{"compound": "hexagonal Li3P", "space_group": "P63/mmc", "method": "r²SCAN", "lattice parameter c [angstrom]": 7.549, "volumetric mass density [g cm⁻³]": 1.482, "observed": "a = 4.264, c = 7.579 Å (Na3As type), density 1.43 g/cm³ (Na3As type, 298 K)"}
{"compound": "hcp Zn", "space_group": "P63/mmc, #194", "system": "ε_[11-20] = +1.2%, uniaxial", "method": "GGA-PBEsol", "remark": "doubtful: the k-mesh, or the interpolation on it, may be too coarse", "lattice parameter c [angstrom]": 4.636, "volumetric mass density [g cm⁻³]": 7.701, "avg. NN distance r_NN [angstrom]": 2.641, "minimum distance from Zn to its nearest neighbors [angstrom]": 2.641, "maximum first-shell Zn–neighbour separation r_max [angstrom]": 2.782, "mean ε_trans [%]": -0.282, "observed": "unstrained Zn (hcp, P63/mmc): a = 2.66, c = 4.937 Å, density 7.1 g/cm³ (298 K)"}
{"compound": "CdCl2-type CdBr2", "system": "ε_[11-20] = +3%, uniaxial", "method": "PBE+D3(BJ)", "lattice parameter c [angstrom]": 18.70, "volumetric mass density [g cm⁻³]": 5.131, "avg. NN distance r_NN [angstrom]": 2.773, "minimum distance from Br to its nearest neighbors [angstrom]": 2.773, "maximum first-shell Br–neighbour separation r_max [angstrom]": 2.823, "mean ε_trans [%]": -0.933, "observed": "unstrained CdBr2 (C19, R-3m): a = 3.96, c = 18.8 Å; unstrained CdBr2 (R-3m): density 5.19 g/cm³ (298 K)"}
{"compound": "AlBN2", "space_group": "P3m1, #156", "system": "-1.2% (10-10) biaxial strain", "method": "GGA-PBEsol", "lattice parameter c [angstrom]": 4.613, "volumetric mass density [g cm⁻³]": 3.375, "avg. NN distance r_NN [angstrom]": 1.628, "minimum distance from N to its nearest neighbors [angstrom]": 1.507, "maximum first-shell N–neighbour separation r_max [angstrom]": 1.872, "perpendicular strain ε_⊥ along the (10-10) normal [%]": 0.907}
{"compound": "AlB3N4", "space_group": "P-4m2, #115", "system": "-2.25% (100) biaxial strain", "method": "GGA-PBEsol", "lattice parameter c [angstrom]": 7.601, "volumetric mass density [g cm⁻³]": 3.605, "avg. NN distance r_NN [angstrom]": 1.595, "minimum distance from Al to its nearest neighbors [angstrom]": 1.791, "maximum first-shell Al–neighbour separation r_max [angstrom]": 1.804, "perpendicular strain ε_⊥ along the (100) normal [%]": 0.731}
{"compound": "Al2BP3", "space_group": "I-4m2, #119", "system": "ε_[100] = -0.5%, uniaxial", "method": "GGA-PBEsol", "lattice parameter c [angstrom]": 16.04, "volumetric mass density [g cm⁻³]": 2.539, "avg. NN distance r_NN [angstrom]": 2.197, "minimum distance from B to its nearest neighbors [angstrom]": 2.082, "maximum first-shell B–neighbour separation r_max [angstrom]": 2.089, "mean ε_trans [%]": 0.102}
{"compound": "ReB2", "space_group": "R-3m, #166", "method": "GGA-PBEsol", "remark": "doubtful", "lattice parameter c [angstrom]": 20.93}
{"compound": "KO3Cl phase II", "method": "r²SCAN", "remark": "doubtful", "lattice parameter c [angstrom]": 8.343}
{"compound": "BN", "space_group": "P-6m2, #187", "system": "-3% (0001) biaxial strain", "method": "rev-vdW-DF2", "remark": "doubtful", "lattice parameter c [angstrom]": 6.511, "observed": "unstrained BN (α, hexagonal, P-6m2): a = 2.504, c = 6.661 Å"}
{"compound": "ordered Sn0.5Ge0.5O2", "space_group": "I-4m2, #119", "system": "-1.5% (100) biaxial strain", "method": "GGA-PBEsol", "lattice parameter c [angstrom]": 9.559, "volumetric mass density [g cm⁻³]": 5.927, "avg. NN distance r_NN [angstrom]": 1.911, "minimum distance from Ge to its nearest neighbors [angstrom]": 1.848, "maximum first-shell Ge–neighbour separation r_max [angstrom]": 1.983, "perpendicular strain ε_⊥ along the (100) normal [%]": 1.057}
{"compound": "IrO2", "space_group": "P42/mnm, #136", "system": "-1.5% (100) biaxial strain", "method": "GGA-PBEsol", "lattice parameter c [angstrom]": 3.106, "volumetric mass density [g cm⁻³]": 11.91, "avg. NN distance r_NN [angstrom]": 1.951, "minimum distance from Ir to its nearest neighbors [angstrom]": 1.951, "maximum first-shell Ir–neighbour separation r_max [angstrom]": 1.977, "perpendicular strain ε_⊥ along the (100) normal [%]": 2.232, "observed": "unstrained IrO2 (rutile, P42/mnm): a = 4.499, c = 3.146 Å; unstrained IrO2 (tetragonal, P42/mnm): density 11.66 g/cm³"}
{"compound": "WC-type NbN", "system": "ε_[11-20] = +1%, uniaxial", "method": "GGA-PBEsol", "lattice parameter c [angstrom]": 2.853, "volumetric mass density [g cm⁻³]": 8.285, "avg. NN distance r_NN [angstrom]": 2.214, "minimum distance from Nb to its nearest neighbors [angstrom]": 2.214, "maximum first-shell Nb–neighbour separation r_max [angstrom]": 2.222, "mean ε_trans [%]": -0.218, "observed": "unstrained NbN (B1 (NaCl), Fm-3m): density 8.43 g/cm³; unstrained NbN (WC type, P-6m2): a = 2.95, c = 2.772 Å (N-deficient, NbN0.80-NbN0.90)"}
{"compound": "Al2NP", "space_group": "R3m, #160", "system": "-2.4% (0001) biaxial strain", "method": "PBE+D3(BJ)", "lattice parameter c [angstrom]": 17.58, "volumetric mass density [g cm⁻³]": 2.865, "avg. NN distance r_NN [angstrom]": 2.010, "minimum distance from P to its nearest neighbors [angstrom]": 2.230, "maximum first-shell P–neighbour separation r_max [angstrom]": 2.332, "perpendicular strain ε_⊥ along the (0001) normal [%]": 1.214}
{"compound": "YSeH", "space_group": "P-6m2", "system": "+1.6% uniaxial strain along [11-20]", "method": "GGA-PBEsol", "lattice parameter c [angstrom]": 3.841, "volumetric mass density [g cm⁻³]": 5.791, "avg. NN distance r_NN [angstrom]": 2.425, "minimum distance from Se to its nearest neighbors [angstrom]": 2.899, "maximum first-shell Se–neighbour separation r_max [angstrom]": 2.935, "mean ε_trans [%]": -0.312, "observed": "unstrained YSeH (P-6m2): c = 3.888 Å"}
{"compound": "2H-SnS2", "space_group": "P-3m1, #164", "system": "-0.75% (0001) biaxial strain", "method": "PBE+D3(BJ)", "remark": "doubtful: the cell may not be fully relaxed", "lattice parameter c [angstrom]": 5.833, "volumetric mass density [g cm⁻³]": 4.535, "perpendicular strain ε_⊥ along the (0001) normal [%]": 0.887, "observed": "unstrained SnS2 (CdI2 type, P-3m1): a = 3.639, c = 5.884 Å; unstrained SnS2 (berndtite, P-3m1): density 4.5 g/cm³ (synthetic)"}
{"compound": "α-quartz BeF2", "space_group": "P3121", "method": "GGA-PBEsol", "lattice parameter c [angstrom]": 5.195, "volumetric mass density [g cm⁻³]": 2.313, "avg. NN distance r_NN [angstrom]": 1.552, "observed": "a = 4.739, c = 5.179 Å (trigonal, α-quartz type); BeF2 (amorphous): density 1.986 g/cm³ (298 K)"}